Computed values

We ran HSE06 on NbAg<sub>3</sub>Se<sub>2</sub>S<sub>2</sub> (F-43m, cubic) and found that its theoretical E<sub>gap</sub> is 2.4 eV.
Measurements on PbSnO3 (Fd-3m) find a band gap of 2.8 eV (powder, UV-vis diffuse reflectance). We ran HSE06 on PbSnO<sub>3</sub> (lead metastannate) (Imma, orthorhombic) and found that its theoretical E<sub>gap</sub> is 2.9 eV.
We ran r²SCAN+rVV10 on Ir<sub>4</sub>Si<sub>3</sub>As<sub>2</sub>Te<sub>3</sub> (Pc, monoclinic) and found that its theoretical E<sub>gap</sub> is 0.8 eV.
We ran GW (G0W0 from r²SCAN) on ScLi<sub>2</sub>CsO<sub>3</sub> (Ama2, orthorhombic) and found that its theoretical E<sub>gap</sub> is 5.8 eV.
We ran vdW-DF-cx on Pb<sub>3</sub>O<sub>4</sub>H<sub>2</sub> (R3c, rhombohedral) and found that its theoretical E<sub>gap</sub> is 2.1 eV.
When In<sub>3</sub>IrB<sub>4</sub>O<sub>12</sub> (P-1, triclinic) is calculated with HSE06, the theoretical E<sub>gap</sub> is 3.4 eV.
When Pb<sub>21</sub>RhV<sub>6</sub>O<sub>56</sub>P<sub>7</sub> (R3, rhombohedral) is calculated with r²SCAN+rVV10, the theoretical E<sub>gap</sub> is 1.5 eV.
We ran GW (G0W0 from r²SCAN) on RbCsSi<sub>2</sub>Te<sub>4</sub> (Fmm2, orthorhombic) (start: r²SCAN) and found that its theoretical E<sub>gap</sub> is 3.2 eV.
We ran HSE06 on Pb<sub>15</sub>Zr<sub>16</sub>O<sub>48</sub>Te (P1, triclinic) and found that its theoretical E<sub>gap</sub> is 2.3 eV.
When SnMg<sub>2</sub>SiP<sub>4</sub> (I-4, tetragonal) is calculated with HSE06, the theoretical E<sub>gap</sub> is 2.3 eV.
We ran DD-r²SCANH with spin-orbit coupling on Be<sub>2</sub>GeSiAs<sub>4</sub> (Pc, monoclinic) and found that its theoretical E<sub>gap</sub> is 1.3 eV.
When GaInTe<sub>2</sub> (P2/m, monoclinic) is calculated with HSE06, the theoretical E<sub>gap</sub> is 1.4 eV.
Experiment gives ZnCN2 (I-42d) a band gap of 4.32 eV (indirect gap). We ran HSE06 on ZnCN<sub>2</sub> (zinc cyanamide) (I-4m2, tetragonal) and found that its theoretical E<sub>gap</sub> is 4.3 eV.
We ran r2SCAN on Zn3ScN3 (P63/mmc) and found that its theoretical E<sub>gap</sub> is 0.9 eV.
When Mo<sub>3</sub>W<sub>6</sub>Se<sub>26</sub>S<sub>16</sub> (P3, trigonal) is calculated with HSE06+D3, the theoretical E<sub>gap</sub> is 1.9 eV.
We ran HSE06 on Al<sub>2</sub>ZnMgGeTe<sub>3</sub> (Pc, monoclinic) and found that its theoretical E<sub>gap</sub> is 1.5 eV.